Calculated properties

According to LDA, coesite (silica) [C2/c] (uniaxial strain ∥ [001]: -2.4%, transverse dimensions constant) (remark: doubtful: a label or description may not fit the structure that was computed) has a calculated band gap E$_{g}$ of 5.7 eV. In the lab, unstrained SiO2 (α-quartz, P3121) shows a band gap of 8.9 eV.
According to MS2, C$_{4}$H$_{3}$Cl$_{2}$NS [P2$_{1}$/c] (under 6 GPa) has a calculated direct gap E$_{g}$,dir of 2.908 eV.
At the AM05 level, silver bismuth oxide (Ag$_{3}$BiO$_{4}$) [P$\bar{4}$3m] shows a lowest zone-center optical phonon frequency (negative if imaginary) of 18.49 1/cm.
At the MS0 level, Ca2Nb2O7 [C2/m] (remark: doubtful: it includes the strain energy of another functional's geometry) shows an E$_{form}$ of -3.2 eV atom⁻¹. Experiment gives Ca2Nb2O7 (P21) a formation enthalpy of -3346 kJ/mol (298.15 K).
According to HSE06, strontium magnesium hydride (Sr$_{2}$MgH$_{6}$) [P$\bar{3}$m1] (uniaxial strain ∥ [11$\bar{2}$0]: +2%, transverse dimensions constant) has a calculated direct gap E$_{g}$,dir of 4.029 eV, an E(ε) − E(0) of 1.300 meV per atom and a σ (uniaxial, tension positive) of 1.862 GPa.
According to r2SCAN, magnesium cadmium zinc sulfide (MgCd$_{3}$Zn$_{2}$S$_{6}$) [P3m1] ((11$\bar{2}$0)-plane biaxial strain: -3%, cell clamped out of plane) has a harmonic mean of the directional hole effective masses of 0.603 m0 and a mean biaxial stress (tension positive) of -5.044 GPa.
According to HSE06+D3(BJ), C24H18NPS [P-1] has a calculated direct gap E$_{g}$,dir of 3.728 eV and a harmonic mean of the directional hole effective masses of 4.442 m0.
At the PET-MAD-S 1.6 (machine-learned potential) level, magnesium cadmium mercury telluride (Mg$_{2}$Cd$_{2}$HgTe$_{5}$) [Cm] ((001) biaxial strain, ε = +2%) shows an E(ε) − E(0) of 3.672 meV per atom and a mean biaxial stress (tension positive) of 0.877 GPa.